Formula & Space group & Case & Theory & Remark & Result & measured \\
\hline
tetragonal ZrRhAl5 intermetallic & P4/mmm & (100) biaxial strain, ε = -2.4% & AM05 & - & average DOS within approximately ±0.2 eV of the Fermi level 0.323 states/eV per atom & - \\
hexagonal Pd5Pt intermetallic & P-62m & - & MS-PBEl & - & average DOS within approximately ±0.2 eV of the Fermi level 1.992 states/eV per atom & - \\
monoclinic PdAg2Sn4 intermetallic & C2/m & - & PET-OMat-S (machine-learned potential) & without LO-TO splitting & maximum zone-center phonon frequency (no LO-TO splitting) 173 cm⁻¹ & - \\
orthorhombic SrCaCuO2F2 & Cmcm & - & hybrid DFT (HSE06) & - & formation energy per atom -2.7 eV per atom & - \\
hexagonal PtIr3Ge2 (platinum iridium germanide) & P-6m2 & - & N12 & - & formation energy per atom -0.2 eV per atom & - \\
B7As3Sb4 & R3 & -1.2% biaxial strain in the (0001) plane & DFT (PBEsol) & - & cell volume per atom 16 Å³/atom & - \\
Nb3CoNi2Si3 & P3m1 & -0.5% biaxial strain in the (0001) plane & DFT (PBEsol) & doubtful: the average over energy may be far from the value at the Fermi level itself, and can even change the other way & average DOS within approximately ±0.2 eV of the Fermi level 0.504 states/eV per atom & - \\
cubic uranium trisilicide & Pm-3m & - & DFT (PBEsol) & - & lowest zone-center optical phonon frequency (negative if imaginary) 188.2 cm⁻¹ & - \\
trigonal Ga2AlAs2Sb & P3m1 & - & DFT (PBEsol) & - & lowest zone-center optical phonon frequency (negative if imaginary) 29.95 cm⁻¹ & - \\
monoclinic In2Ga2STe5 & Cm & +4.5% equibiaxial strain in (100), other strain components zero & DFT-LDA & - & theoretical energy band gap 0.0 eV & - \\
rhombohedral BaLi4P2 (barium lithium phosphide) & R-3m & - & PET-OMat-S (machine-learned potential) & - & cell volume per atom 19 Å³/atom & - \\
monoclinic C7H3F2N & P2_1/m & - & HSE06+D3 & - & cell volume per atom 12 Å³/atom & volume = 11.80 Å³/atom (172 K, diffraction) \\
rhombohedral Ti2VNi3 intermetallic & R-3m & - & DFT (PBEsol) & - & formation energy per atom -0.3 eV per atom & - \\
Cs2CrClBr5 & I4mm & -1.2% biaxial strain in the (001) plane & SOGGA & - & cell volume per atom 31 Å³/atom & - \\
tetragonal ordered In0.5Ga0.5Sb & P4/mmm & ε_[110] = +3%, uniaxial & LDA (VWN) & - & theoretical energy band gap 0.0 eV & unstrained In0.5Ga0.5Sb (alloy, F-43m): band gap = 0.34 eV \\
tetragonal TaCoGe2 (tantalum cobalt germanide) & P4/nmm & - & HSEsol & - & theoretical energy band gap 0.0 eV & - \\